Q: What does PBE give for the (100) surface of ordered NiGe0.5Si0.5 (P2_1, #4) (13.7 Å film)?
A: The calculated band gap is 0.0 eV.

Q: What does HSE06@PBE give for the (010) surface of Al2GaP2As (Imm2, #44) (17.6 Å film)?
A: The calculated band gap is 1.6 eV.

Task: estimate the LDA result for ordered InSe0.5S0.5 (R3m, #160).
Answer: calculated band gap 0.3 eV

Q: What does r²SCAN give for Hg3O2Cl2 (P2_1/c, #14)?
A: The calculated band gap is 0.7 eV.

Q: What does HSE06 give for MgTa2O6 (magnesium ditantalate) (Amm2, #38)?
A: The calculated band gap is 5.3 eV.
When MgTa2O6 (P42/mnm) is measured, the band gap is 4.28 eV (absorption edge in optical transmission).

Task: estimate the r²SCAN result for the (11-20) surface of ordered AlP0.5As0.5 (R3m, #160) (11.8 Å film).
Answer: calculated band gap 1.4 eV

Task: estimate the HSE06@PBE result for InGaAl4N6 (Cm).
Answer: calculated band gap 3.5 eV

Q: What does PBEsol give for the (10-10) surface of CsCaBr3 (cesium calcium tribromide) (P6_3/mmc, #194) (6.7 Å film)?
A: The calculated band gap is 4.4 eV.

Task: estimate the RPBE result for Hf2SnGeO8 (I-4m2, #119).
Answer: calculated band gap 3.4 eV

Q: What does vdW-DF give for the (11-20) surface of GaAlN2 (P3m1) (7.9 Å film)?
A: The calculated band gap is 2.3 eV.

Task: estimate the r²SCAN result for the (001) surface of rock-salt MgS (Fm-3m) (13.1 Å film).
Answer: calculated band gap 3.4 eV

Q: What does vdW-DF-cx give for MgCd3Se2S2 (Pm)?
A: The calculated band gap is 1.1 eV.

Task: estimate the PBE+rVV10L result for a sheet of Hf3VSe8 (C2/m) (2 layers) (remark: doubtful).
Answer: calculated band gap 0.0 eV

Q: What does HSE06 give for a two-dimensional crystal of Cr2ICl2Br3?
A: The calculated band gap is 3.0 eV.

Q: What does WC give for the (11-20) surface of Zn2SSe (R3m) (5.9 Å film)?
A: The calculated band gap is 2.2 eV.

Task: estimate the PBEsol result for a thin film exposing the (111) face of Cs2GeCl6 (caesium hexachlorogermanate) (about 11 Å thick, with Li for the outermost Cs).
Answer: calculated band gap 1.9 eV

Q: What does rev-vdW-DF2 give for ZrPtP2F2 (Pm, #6)?
A: The calculated band gap is 0.0 eV.

Q: What does HSE06@PBE give for a two-dimensional crystal of Sn3S2Se4 (C2/m, #12) (1 layer)?
A: The calculated band gap is 1.6 eV.

Task: estimate the WC result for the (11-20) surface of InGaN2 (P3m1) (5.0 Å film).
Answer: calculated band gap 0.7 eV
In experiments on In0.5Ga0.5N (alloy, wurtzite, P63mc), the band gap is 1.75 eV (film, 295 K, optical absorption).

Q: What does PBE give for the (11-20) surface of TaNbCN (P3m1, #156) (4.5 Å film)?
A: The calculated band gap is 0.0 eV.

Task: estimate the r²SCAN result for the (010) surface of GeC5Si2 (Cm) (4.5 Å film).
Answer: calculated band gap 0.0 eV

Q: What does LAK give for the (100) surface of Ga2AlAsSb2 (Imm2, #44) (8.5 Å film)?
A: The calculated band gap is 0.9 eV.

Task: estimate the r²SCAN result for the (11-20) surface of ordered Mg0.4Zn0.6S (R3m, #160) (5.8 Å film).
Answer: calculated band gap 3.4 eV

Task: estimate the HSEsol result for Y3BiO4S2 (Amm2, #38).
Answer: calculated band gap 3.2 eV